Task: estimate the PET-OMat-S (machine-learned potential) result for MgCu$_{2}$SiS$_{4}$ (Pmn2$_{1}$).
Answer: mean atomic volume 19.0 Å^3/atom
Experiment gives it a volume of 18.83 Å³/atom (293 K, diffraction).